Calculated properties

According to r2SCAN+rVV10, CdBa [Pm-3m, no. 221] has a ΔHf of -0.3 eV per atom. According to DFT (r2SCAN), Ru2FeTa3 [Cmmm, no. 65] has a bulk modulus B0 of 250 GPa. According to r2SCAN, harmonic, GaZr2N [P63/mmc, no. 194] (element: Ga) has a frequency of the lowest-lying optic mode at the Brillouin-zone centre (r²SCAN, imaginary taken as negative) of 75 1/cm, an ω_max(Γ) (r2SCAN, no LO-TO splitting) of 512 1/cm, a lowest wavenumber of the cell-doubling phonons calculated with r2SCAN (negative if imaginary) of 46 1/cm, a wavenumber of the largest imaginary mode at the r²SCAN level (written as negative, 0 if absent) of 0 1/cm, a phonon cutoff frequency from r2SCAN of 519 1/cm and a mean vibrational frequency from the r²SCAN functional of 249 1/cm. According to r2SCAN+rVV10, In2BaSb4 [Pnma, no. 62] has a γ_min for Γ-point modes with ω > 50 cm⁻¹ of 0.64, a −∂ln ω/∂ln V of the highest-frequency phonon at Γ of 0.80, a pressure-induced shift rate of the highest-frequency Raman peak of 3.93 cm⁻¹ per GPa, a pressure coefficient of the highest zone-center phonon frequency of 3.93 cm⁻¹ per GPa, a highest zone-centre vibrational wavenumber excluding the longitudinal-optical (LO) shift of 183 1/cm and a B (hydrostatic compression) of 37 GPa. At the hybrid DFT (HSE06) level, ZrHf2N4 [Cmcm, no. 63] shows a calculated VBM–CBM gap of 0.8 eV. At the DFT (r2SCAN) level, NpCd3O6 [R-3, no. 148] (remark: the magnetic order is undecided) shows a net magnetic moment μ of 0.0 Bohr magnetons per atom. According to r2SCAN+rVV10, In2CuSe4 [I-4, no. 82] has a rigidity modulus of 14 GPa and a Young's modulus of elasticity of 37 GPa. At the Boltzmann equation in r2SCAN, with Mg's mass set to 118.7 level, ordered MgSnAs1.5P0.5 [C2, no. 5] (temperature: 300, mass of: Mg, mass: 118.7) shows a directionally averaged κL at room temperature from the r2SCAN phonon BTE with one element's mass altered of 12.93 W m⁻¹ K⁻¹, a r2SCAN Boltzmann-transport lattice thermal conductivity κl along the best-conducting direction at room temperature after mass substitution on one element of 14.42 W m⁻¹ K⁻¹, a lattice thermal conductivity along the least conductive direction at room temperature (BTE, r2SCAN, one element's atomic mass modified) of 12.04 W m⁻¹ K⁻¹, a lattice thermal conductivity anisotropy κ_max/κ_min at room temperature with one element's mass changed (BTE, r2SCAN) of 1.20, an orientationally averaged lattice thermal conductivity κl at room temperature with monoisotopic elements and mass substitution on one species (Peierls–Boltzmann equation, r2SCAN) of 13.44 W m⁻¹ K⁻¹ and a mean phonon Γ/ω at room temperature (r2SCAN BTE, atomic mass of one species altered) of 0.89 %. At the r2SCAN+rVV10 level, the (001) surface of CaLa2Sb2 [I4/mmm] shows a surface formation energy of 0.5 J m⁻². According to DFT (r2SCAN), a (01-12) slab of Cu3IrMg2 [R-3m, no. 166] has a surface formation energy of 1.6 J m⁻². At the DFT (r2SCAN) level, inverse spinel SnZn2O4 [Imma, no. 74] shows a r2SCAN-calculated ε_inf of 4.08. Experimentally, SnZn2O4 (Fd-3m) has an electronic permittivity of 4.13 (film, optical reflectance). At the r2SCAN with the gap of HSE06, with independent particles level, Bi4Ba8H2O [I4/mmm, no. 139] shows a film extinction coefficient at 193 nm of 1.58 and a refractive index n of the film at 193 nm of 1.20.